alpha-Na2B4O7 (space group P-1) by optB86b-vdW -> a 6.533 Å, lattice constant b 8.588 Å, unit cell dimension c 10.483 Å, α 93.41 °, angle between the a and c axes 94.89 °, lattice angle γ 90.61 °
Ag2GeS3 (space group Cmc21) by r²SCAN-L -> a 11.812 Å, lattice constant b 7.106 Å, unit cell dimension c 6.465 Å [expt.: a = 11.79, b = 7.075, c = 6.342 Å (powder XRD refinement, on the paper's own axes)]
orthorhombic LiGaSe2 by HSE06 -> calculated energy band gap 3.17 eV [expt.: band gap = 3.3 eV (powder, diffuse reflectance)]
zinc-blende MnS by r²SCAN+rVV10 -> formation energy from the elements -1.10 eV/atom [expt.: formation enthalpy = -47.6 kcal/mol, or -1.03 eV/atom (β, sphalerite, 298 K)]
Ti2AlC MAX phase (space group P63/mmc) by PBE+D3 -> bulk modulus 149 GPa [expt.: bulk modulus = 144 GPa (polycrystal, ultrasonic speeds of sound)]
layered perovskite Sr2Nb2O7 (space group Cmc21) by HSE06+D3 -> a 3.929 Å, lattice constant b 26.500 Å, unit cell dimension c 5.663 Å [expt.: a = 3.933, b = 26.726, c = 5.683 Å (on the paper's own axes)]
Tl2TeBr6 (space group P4/mnc), after r2SCAN+rVV10 structural relaxation by HSE06 -> calculated energy band gap 2.62 eV [expt.: optical gap = 2.06 eV (optical)]
rock-salt EuO by PBE0 -> a 5.124 Å [expt.: a = 5.144 Å (rock salt, 300 K)]
full-Heusler Ni2MnSn by PBE+D3 -> mean atomic volume 13.4 A^3/atom [expt.: volume = 13.85 Å³/atom (diffraction)]
EuCd2P2 (space group P-3m1) by revPBE+D3 -> net magnetic moment μ 1.40 μ_B/atom [expt.: saturation moment per atom = 1.38 μB (trigonal CaAl2Si2-type, 1.8 K, magnetometry)]
rock-salt RbI, after r2SCAN+rVV10 structural relaxation by r²SCAN+rVV10 with independent particles and HSE06's gap, where absorption reaches 1 per μm -> calculated opt. band gap 4.94 eV [expt.: band gap = 6.0 eV (rocksalt, 80 K, direct, Γ15(3/2)-Γ1 interband threshold, optical absorption)]
HfAu3 (space group Pmmn) by RPBE -> mean atomic volume 18.8 A^3/atom
Ba2SmInSe5 (space group Cmc21), after r2SCAN+rVV10 structural relaxation by LC-ωPBE (remark: 4f levels left out) -> calculated energy band gap 6.54 eV
K2AgVS4 (space group Fddd) by r²SCAN+D3 -> formation energy from the elements -1.11 eV/atom
NiCr2O4 (space group Fd-3m) by revPBE+D3 (remark: D3 may have made this false) -> mean atomic volume 10.2 A^3/atom [expt.: volume = 10.24 Å³/atom (302 K, diffraction)]
half-Heusler HfNiSn (space group F-43m) by rev-vdW-DF2 -> a 6.078 Å [expt.: a = 6.091 Å (powder XRD)]
rutile-type OsO2 by PBE+D3 -> mean atomic volume 10.7 A^3/atom [expt.: volume = 10.75 Å³/atom (diffraction)]
Tl4Nb2S11 (space group P-1) by r²SCAN0 -> calculated energy band gap 2.87 eV
B1 CrN by PBE -> mean atomic volume 8.8 A^3/atom [expt.: volume = 8.92 Å³/atom (diffraction)]
CsErZnTe3 (space group Cmcm) by PBE (remark: 4f levels left out) -> calculated energy band gap 1.39 eV [expt.: band gap = 2.12 eV (approximate value)]
γ-CuI by revTPSS -> a 5.996 Å [expt.: a = 6.05 Å (zincblende, 298 K)]
HgIn2Te4 (space group I-42m) by RPBE -> electronic part of the relative permittivity (ε_el) 10.5 [expt.: electronic permittivity = 8.53 (defect stannite, single crystal, along c, 300 K, infrared reflectivity)]
La4FeSb2Se10 (space group Pbcm), after r2SCAN+rVV10 structural relaxation by r²SCANh -> calculated min. direct gap 1.37 eV
FeB-type YPt by revPBE -> mean atomic volume 22.8 A^3/atom
ThRh3 (space group Pm-3m) by HSEsol -> net magnetic moment μ 0.00 μ_B/atom
MnSiO3 (space group P21/c) by rVV10 -> Mn spin moment 4.06 Bohr magnetons
T′-Nd2CuO4 by LAK -> a 3.992 Å, unit cell dimension c 12.387 Å [expt.: a = 3.9, c = 12.2 Å (T' (214-T'), approximate, rounded value)]
cubic Zr3N4 by HSE06+D3 -> mean atomic volume 10.6 A^3/atom [expt.: volume = 10.94 Å³/atom (diffraction)]
Heusler Co2MnSi (space group Fm-3m) by r²SCANh -> formation energy from the elements -0.42 eV/atom [expt.: formation enthalpy = -169 kJ/mol, or -0.439 eV per atom (at 298 K, by direct synthesis calorimetry)]
chalcopyrite ZnSnP2 by HSEsol -> modulus of elasticity in shear (isotropic) 44.3 GPa, effective isotropic Young modulus Y 112 GPa, aggregate Poisson's ratio 0.262, C11 117 GPa, C12 57.9 GPa, C13 58.3 GPa
zinc-blende HgSe (space group F-43m) by r²SCAN+D3 -> modulus of elasticity in shear (isotropic) 13.1 GPa, effective isotropic Young modulus Y 36.2 GPa, aggregate Poisson's ratio 0.385, C11 61.4 GPa, C12 48.2 GPa, C13 48.2 GPa [expt.: shear modulus = 14.8 GPa (isotropic average of measured elastic constants), Poisson's ratio = 0.361 (isotropic average of measured elastic constants), C11 = 69 GPa (0 K, 10 MHz ultrasonic pulse-echo), C12 = 46.4 GPa (ultrasonic)]
γ-Si3N4 (space group Fd-3m) by r²SCANh -> Debye temperature 1350 K [expt.: Si3N4 (phase not stated): Debye temperature = 1150 K]